## tetragonal SRO (I4/mcm), uniaxial strain ∥ [110]: +2%
PBE results
length of lattice vector a: 5.607 Å
lattice constant c: 7.990 Å
density: 6.259 g/cm3
mean nearest-neighbour (NN) spacing: 2.118 Å
shortest O–neighbor distance in the first coordination shell: 1.993 Å
longest O–X distance (X = first-shell neighbor): 2.035 Å
experiment: unstrained SrRuO3 (orthorhombic, Pnma): density = 6.484 g/cm³

## WSSe, two-dimensional structure, isotropic in-plane strain of +3.2%
LAK results
m_h* (harmonic average over directions): 1.387 m_e
strain energy per atom: 30.88 meV atom⁻¹
average in-plane stress (tensile positive): 4.736 N/m

## tetragonal zirconium dioxide, sheared by +2.25% between the [110] and [001] axes
PBE results
remark: doubtful
m_h* (harmonic average over directions): 1.485 m_e

## Ta₄MoC₅ (R3̄m)
PET-OMat-S (machine-learned potential) results
remark: without LO-TO splitting
maximum zone-center phonon frequency (no LO-TO splitting): 637 cm-1

## lutetia (P3̄m1)
HSE06 results
calculated lowest direct band-gap energy E_dir: 5.956 eV
experiment: Lu2O3 (Ia-3): band gap = 5.5 eV (optical edge)

## MgHgZn₂Te₄ (Cm)
PBE results
mean atomic volume: 32 A^3/atom

## HfTi₇Si₈ (Pm), uniaxial strain ∥ [010]: +1%
r2SCAN results
mean atomic volume: 15 A^3/atom

## tetragonal potassium niobate
PW91 results
remark: doubtful: it includes the strain energy of another functional's geometry
ΔE relative to Pm3̄m: -7.53 meV atom⁻¹

## PdNi₂ (P3̄m1), uniaxial strain ∥ [0001]: +1%
MEAM (force field) results
mean atomic volume: 13 A^3/atom

## AlBP₂ (P3m1)
PBEsol results
mean atomic volume: 16 A^3/atom

## K₂TaNbO₆ (Fm3̄m)
PBEsol results
remark: without LO-TO splitting
maximum zone-center phonon frequency (no LO-TO splitting): 899 cm-1

## Al₃SbAs₂ (P3m1), (0001) biaxial strain, ε = -4.5%
PBE results
length of lattice vector a: 3.983 Å
lattice constant c: 10.47 Å
density: 4.068 g/cm3
mean nearest-neighbour (NN) spacing: 2.476 Å
shortest As–neighbor distance in the first coordination shell: 2.454 Å
longest As–X distance (X = first-shell neighbor): 2.479 Å